crystal; space group; system; method; remark; result; expt.
NaNbO3; Pm-3m; -; HSE06@PBE; -; theoretical E_gap 3.53 eV; band gap 3.29 eV (cubic perovskite)
Zr4Cr3N7; C2/m; -; PBEsol; -; "cell parameter a 9.681 Å; b-axis lattice constant 4.443 Å; unit-cell edge length c 6.978 Å; theoretical density 6.927 g cm⁻³; average nearest-neighbor distance 2.119 Å; lattice parameter β (conventional cell) 98.57 deg"; -
ZrSiC2; P3m1; -; r²SCAN; doubtful: it includes the strain energy of another functional's geometry; ΔH_f -0.17 eV per atom; -
AuCdSb; F-43m; +1.2% uniaxial strain along [001]; PBE; -; "electronic density of states near the Fermi level (within about 0.2 eV) 0.305 states/eV per atom; mean magnitude of the group velocity on the Fermi surface 8.844 10⁵ m/s; E_strained − E_unstrained 0.294 meV/atom; tension-positive uniaxial stress 0.372 GPa"; -
FeCoO2; P3m1; +0.75% uniaxial strain along [0001]; MACE-MPA-0 (machine-learned potential); -; atomic volume 10.7 Å^3/atom; -
ZnIn2SiO6; P4/mmm; -; r²SCAN; -; minimum optical phonon frequency ω_min at the Γ point (imaginary modes negative) -270.4 cm⁻¹; -
In2Ga3As5; R3m; +1% biaxial strain in the (0001) plane; PET-OMat-S (machine-learned potential); -; atomic volume 26.6 Å^3/atom; -
3C-SiC; F-43m; -; PBE0@PBE; -; theoretical E_gap 2.89 eV; band gap 2.36 eV (3C, 298 K)
cubic CaVO3; Pm-3m; at 6 GPa; LDA; doubtful; net spin moment 0.00 μB/atom; -
Li2NiMn3O8; R3m; -; vdW-DF-cx; -; net spin moment 0.49 μB/atom; LiNi0.5Mn1.5O4 (cation-ordered cubic spinel, P4332): saturation moment per atom 0.4571 μB (powder, 2 K, VSM magnetization isotherm)
α-LiAlO2; -; +2% biaxial strain in the (0001) plane; PBE+D3(BJ); -; minimum optical phonon frequency ω_min at the Γ point (imaginary modes negative) 242.9 cm⁻¹; -
Cs4GaNbBr12; R-3m; +0.5% uniaxial strain along [1-100]; HSE06@PBE; -; theoretical E_gap 1.83 eV; -
ordered Ti0.5Zr0.5Te2; P2/m; -; rev-vdW-DF2; -; electronic density of states near the Fermi level (within about 0.2 eV) 0.383 states/eV per atom; -
beta-MgPd3; -; -; PBEsol; -; "cell parameter a 3.906 Å; theoretical density 9.576 g cm⁻³; average nearest-neighbor distance 2.762 Å"; -
ordered Ge0.25Si0.75O2; P3m1; -; r²SCAN; -; atomic volume 17.8 Å^3/atom; -
TiMo; Cmmm; at 12 GPa; EAM (force field); doubtful: it relaxed to a cell whose proportions differ from the given one's by over 8%; atomic volume 15.5 Å^3/atom; -